Calculated properties

| Formula | Symmetry | experiment | Functional | Formation enthalpy [eV atom⁻¹] |
|---|---|---|---|---|
| MnCoGa | I4mm | - | DFT (r2SCAN) | -0.26 |
| B2 CoTi | Pm-3m | formation enthalpy -82.6 kJ/mol (298 K, direct synthesis calorimetry) | DFT (r2SCAN) | -0.41 |
| Cu2SrO2 | I4_1/amd | - | DFT (r2SCAN) | -1.52 |
| PrRu2Ge2 | I4/mmm | - | DFT (r2SCAN) | -0.71 |